HgCdSeTe (No. 160), +3% (0001) biaxial strain, out-of-plane dimension fixed
functional: HSE06+D3(BJ)
theoretical smallest valence-to-conduction band gap at the same k-point: 0.229 eV

TiZrPb2O6 (No. 160)
functional: GGA-PBE
theoretical smallest valence-to-conduction band gap at the same k-point: 2.787 eV

TaSbO5 (No. 51)
functional: GGA-PBEsol
cell volume per atom: 13.8 A^3/atom

Sb2TiAlO6 (No. 87), pressurized to 12 GPa
functional: LDA
theoretical energy band gap: 0.00 eV

RuNi (No. 123), lattice parameters set to NiFe values
functional: GGA-PBEsol
density of electronic states g(E) within roughly 0.2 eV on either side of the Fermi level: 1.154 states/eV per atom
average vF: 4.221 10⁵ m/s
G_VRH: 185.8 GPa
polycrystalline Young's modulus (Hill): 490.3 GPa
elastic modulus C11: 685.2 GPa
elastic modulus C12: 327.8 GPa

NiTl2F5 (No. 63)
functional: PBE+U
enthalpy of formation: -2.05 eV per atom

CGeSi (No. 156)
functional: RPBE
cell volume per atom: 15.2 A^3/atom

Al8Te4Se3S (No. 156), biaxial ε∥ = -1.2%, (0001) plane
functional: HSE06@PBE
theoretical smallest valence-to-conduction band gap at the same k-point: 2.058 eV

TiVO4 (Cmmm), +3% uniaxial strain along [001]
functional: GGA-PBE
cell volume per atom: 10.5 A^3/atom

Pd (Fm-3m)
functional: EAM (force field)
G_VRH: 49.38 GPa
polycrystalline Young's modulus (Hill): 136.6 GPa
elastic modulus C11: 232.8 GPa
elastic modulus C12: 175.7 GPa
elastic modulus C44: 71.30 GPa
polycrystalline Poisson's ratio ν (Hill average): 0.383
measured: shear modulus = 43 GPa (polycrystal, coarse-grained, fully dense), Young's modulus = 117 GPa (99.5% purity), C11 = 222.13 GPa (single crystal, 293 K, ultrasonic), C12 = 176 GPa (single crystal, 300 K), C44 = 71.7 GPa (at room temperature, on a single crystal), Poisson's ratio = 0.39 (polycrystal, 295 K)

In4GaBi5 (R3m), +2.25% biaxial strain in the (0001) plane
functional: GGA-PBE
cell volume per atom: 40.0 A^3/atom

Sr2BaCl6 (No. 174), -4.5% (0001) biaxial strain, out-of-plane dimension fixed
functional: r²SCAN
mean nearest-neighbour (NN) spacing: 2.936 Å
shortest Cl–neighbor distance in the first coordination shell: 2.822 Å
d_max from Cl to its first coordination shell: 3.589 Å

Zn5Pt5Li2 (No. 35), biaxial ε∥ = -1.5%, (001) plane
functional: GGA-PBEsol
density of electronic states g(E) within roughly 0.4 eV on either side of the Fermi level: 0.344 states/eV per atom
strain energy Es: 4.952 meV per atom
⟨σ∥⟩ (tension positive): -3.310 GPa

Co2Ni2GeSi3 (Pm)
functional: GGA-PBE
density of electronic states g(E) within roughly 0.2 eV on either side of the Fermi level: 0.347 states/eV per atom

Al4SnZnO8 (No. 12), biaxial ε∥ = +1.5%, (001) plane
functional: GGA-PBEsol
cell volume per atom: 10.8 A^3/atom

IrVS4 (No. 14), pressurized to 5 GPa
functional: LDA
density of electronic states g(E) within roughly 0.4 eV on either side of the Fermi level: 0.577 states/eV per atom
electron spin polarization in an energy window around EF: 10.22 %
largest atomic spin magnetic moment: 0.843 μB

Pb4C3Ge (P-43m)
functional: PBE+D3(BJ)
bulk modulus: 60 GPa

FeSi-type CoSi
functional: revPBE
cell volume per atom: 11.1 A^3/atom

H2HgSiO4 (No. 26)
functional: GGA-PBE
theoretical energy band gap: 0.87 eV

ZnSrS2 (No. 166)
functional: MACE-MPA-0 (machine-learned potential)
remark: without LO-TO splitting
highest optical phonon frequency at Γ: 276 cm^-1

TlGaTe2 (I4/mcm)
functional: GW (G0W0 from PBE)
theoretical energy band gap: 1.10 eV
measured: band gap = 1.2 eV (indirect)

Hf2ZrBa3O9 (No. 123)
functional: GGA-PBEsol
remark: without LO-TO splitting
highest optical phonon frequency at Γ: 734 cm^-1

BiFe3Li2O8 (No. 166)
functional: PBE+U
magnetic moment: 0.00 μ_B/atom

BaMnSb2 (I4/mmm), +1.2% biaxial strain in the (100) plane
functional: LDA
largest atomic spin magnetic moment: 3.841 μB
measured: BaMnSb2 (I4/mmm): ordered moment = 3.95 μB (for Mn, at 4 K, by neutron diffraction, on a single crystal)

NbTaP2 (No. 7)
functional: GGA-PBE
remark: doubtful: it includes the strain energy of another functional's geometry
enthalpy of formation: -1.00 eV per atom

matlockite-type CaFCl, biaxial ε∥ = +3.6%, (100) plane
functional: r²SCAN
theoretical energy band gap: 6.26 eV

MnLi2SiO4 (No. 42), biaxial ε∥ = -0.5%, (100) plane
functional: GGA-PBEsol
magnetic moment: 0.00 μ_B/atom

Al6P5As (Cm)
functional: GGA-PBEsol
theoretical energy band gap: 1.34 eV

VAlAs2I2 (No. 38), +3% uniaxial strain parallel to [100]
functional: PBE+D3(BJ)
d_max from Al to its first coordination shell: 2.550 Å
mean lateral strain ε_lat: -0.012 %

NbMoN2 (P-6m2), at 10 GPa
functional: GGA-PBEsol
softest optical mode frequency at q = 0 (negative if unstable): 195.3 cm^-1

WNbTe4 (No. 187)
functional: vdW-DF
cell volume per atom: 29.5 A^3/atom

rutile TiO2 (No. 136), biaxial ε∥ = -1.5%, (001) plane
functional: GGA-PBE
remark: without LO-TO splitting
highest optical phonon frequency at Γ: 804 cm^-1
measured: unstrained TiO2 (rutile, P42/mnm): highest zone-centre phonon = 826 cm⁻¹ (Raman-active B2g mode)